Simulation summary

PBE+D3(BJ) predicts that wurtzite ZnO (space group P6₃mc, No. 186) has a hole mass (harmonic mean over directions) of 0.427 m_e. In experiments on ZnO (P63mc), the hole mass is 0.59 m_e (overall value).
PBE gives SnGe4SeTe4 (space group Cm) a hole mass (harmonic mean over directions) of 0.225 m_e.
r2SCAN gives HfSiO₄ (space group I4₁md, No. 109) (P = 10 GPa) a lattice constant a of 6.281 Å, a lattice constant c of 5.922 Å, a density of 7.693 g/cm³, a mean distance to the nearest neighbour of 1.786 Å, a shortest distance from Si to its first shell of neighbours of 1.711 Å and a longest distance from Si to its first shell of neighbours of 1.929 Å. In experiments on HfSiO4 (zircon type (hafnon), I41/amd) at ambient pressure, the density is 6.97 g/cm³ (synthetic).
PBE gives CaTiO₂S (space group P4/mmm, No. 123) a mean electron mass of 0.45 m_e.
PBE+D3(BJ) predicts that Zn2NBr (space group P3m1) (on the lattice of Zn2NI) has a lowest optical phonon at the zone centre (negative if imaginary) of 67.46 cm⁻¹.
PBEsol predicts that ScAlTe2H2 (space group Pmm2) (at 16 GPa) has a density of states within about 0.2 eV of the Fermi level of 0.192 states/eV per atom.
PBEsol predicts that TaRu₂Ag (space group Fm-3m, No. 225) (P = 15 GPa) has a lattice constant a of 6.116 Å, a density of 14.26 g/cm³, a mean distance to the nearest neighbour of 2.648 Å, a shortest distance from Ta to its first shell of neighbours of 2.648 Å, a longest distance from Ta to its first shell of neighbours of 2.648 Å and a change in volume of -5.218 %.
PBE gives GeSi5N8 (space group Pm) (-2% uniaxial strain along [100]) a lattice constant a of 7.563 Å, a lattice constant b of 2.962 Å, a lattice constant c of 7.753 Å, a density of 3.557 g/cm³, a mean distance to the nearest neighbour of 1.745 Å and a shortest distance from N to its first shell of neighbours of 1.726 Å.
PBE+D3(BJ) predicts that Ca₂Hg₃Si (space group R-3m, No. 166) (remark: without LO-TO splitting) has a top optical phonon of 234 cm-1.
LDA gives tetragonal Mo₂N (+1% uniaxial strain parallel to [001]) a mean transverse strain of -0.269 %.
r2SCAN gives Cu₅MnO₄ (space group Aea2, No. 41) a net moment of 0.40 μB/atom.
r2SCAN gives L10 FeNi (space group P4/mmm, No. 123) an elastic constant C12 of 69.73 GPa, an elastic constant C13 of 151.5 GPa, an elastic constant C33 of 295.3 GPa, an elastic constant C44 of 113.5 GPa, a largest spin moment on one atom of 2.911 μB and a Poisson's ratio (Hill average) of 0.320. When FeNi (alloy, Fm-3m) is measured, the ordered moment is 2.6 μB (for Fe, neutron diffuse scattering).
BLYP gives YB₆ (space group Pm-3m, No. 221) a bulk modulus of 165 GPa. In experiments on it, the bulk modulus is 165.9 GPa (cubic CaB6-type, 300 K, synchrotron X-ray diffraction in diamond anvil cell).
WC gives BaS (space group P63/mmc) (+2.4% uniaxial strain along [1-100]) a calculated band gap of 2.23 eV. Experiment gives unstrained BaS (NaCl type, Fm-3m) a band gap of 3.81 eV (single crystal, 2 K, indirect, X conduction band to Γ valence band).
MACE-MPA-0 (machine-learned potential) gives Ni₄MnCu₃ (space group I4/mmm, No. 139) an energy of formation of -0.02 eV/atom.
PBE0@PBE predicts that AlB₃N₄ (space group Pmm2, No. 25) (P = 0.5 GPa) has a calculated band gap of 5.30 eV.